HSE03 run on Ge2Sb2S5 in Cm finished: calculated bandgap = 0.35 eV
DFT (PBEsol) run on Fe in Fm-3m, #225, (110) facet, 7.2 Å film (remark: doubtful) finished: calculated bandgap = 0.00 eV [experiment: bulk Fe (Im-3m): band gap = 0 eV (a metal, no gap)]
DFT (PBE) run on AlCNbTi in P-3m1, #164, (11-20) facet, 4.6 Å film finished: calculated bandgap = 0.00 eV
DFT (PBEsol) run on Ru, (0001) film, about 9 Å thick, with Mo for the outermost Ru finished: calculated bandgap = 0.00 eV
HSE06 hybrid DFT run on cristobalite-type GeO2 in P4_12_12, #92, (001) facet, 9.1 Å film finished: calculated bandgap = 3.75 eV [experiment: bulk GeO2 (rutile, P42/mnm): band gap = 4.68 eV (10 K, optical absorption)]
RPBE run on Ir4Mo2NbSi4Ta in Pm, #6 finished: calculated bandgap = 0.00 eV
PBE0@PBE run on Ga4MgO8Zn in F-43m, #216 finished: calculated bandgap = 5.04 eV [experiment: Zn0.5Mg0.5Ga2O4 (alloy, spinel, Fd-3m): optical gap = 4.75 eV (single crystal, optical absorption)]
rev-vdW-DF2 run on AuGeSc in P6_3mc, #186, (11-20) facet, 6.5 Å film finished: calculated bandgap = 0.00 eV
HSE06@PBE run on Cd4MgTe6Zn in Cm, #8 finished: calculated bandgap = 1.79 eV
PBE+D3 run on AlGaO3 in R3c, #161 finished: calculated bandgap = 3.56 eV [experiment: AlGaO3 (alloy, R-3c): band gap = 6.45 eV (film, XPS energy-loss onset)]
r2SCAN+D3(BJ) run on AsGa3P2 in Cmc2_1, #36, (110) facet, 11.4 Å film finished: calculated bandgap = 1.61 eV
DFT-LDA run on rock-salt AgCl in Fm-3m, (001) surface, 5.4 Å film finished: calculated bandgap = 1.13 eV [experiment: bulk AgCl (Fm-3m): band gap = 3.2 eV (indirect)]
HSE06@PBE run on ZnSiN2 in R3m, (11-20) surface, 7.6 Å film finished: calculated bandgap = 2.57 eV
r2SCAN+D3(BJ) run on β-Ga2Se3, (010) facet, 18.0 Å film finished: calculated bandgap = 1.59 eV [experiment: bulk Ga2Se3 (β, Cc): band gap = 1.98 eV (300 K, indirect, optical absorption)]
HSE06@PBE run on Hf3S5Se in R3, #146, 2D sheet, 2 layers finished: calculated bandgap = 1.99 eV [experiment: bulk Hf3S5Se (alloy, P-3m1): band gap = 1.73 eV (300 K, optical absorption edge)]
revPBE+D3(BJ) run on GeO4Si in F-43m, #216 finished: calculated bandgap = 4.22 eV
WC run on zinc blende BP in F-43m, #216 finished: calculated bandgap = 1.12 eV [experiment: band gap = 2.1 eV]
r2SCAN meta-GGA run on PtAu in R-3m, (10-10) surface, 4.1 Å film finished: calculated bandgap = 0.00 eV [experiment: bulk Au0.5Pt0.5 (alloy): band gap = 0 eV (metallic, no gap)]
HSE03 run on Na4Mg4SbP3 in Cm finished: calculated bandgap = 0.67 eV
DFT-LDA run on AgCu2Ni in I-4m2, #119, (100) facet, 5.5 Å film finished: calculated bandgap = 0.00 eV
HSE06@PBE run on CdZn2Te3 in I-4m2, (100) surface, 11.0 Å film finished: calculated bandgap = 2.30 eV
DFT (PBE) run on Ba3Al2Si2 in Immm, (010) surface, 7.5 Å film finished: calculated bandgap = 0.00 eV
HSE06@PBE run on NaSnN in P63mc finished: calculated bandgap = 1.71 eV
HSE06@PBE run on cubic F2Sr in Fm-3m, #225 finished: calculated bandgap = 9.13 eV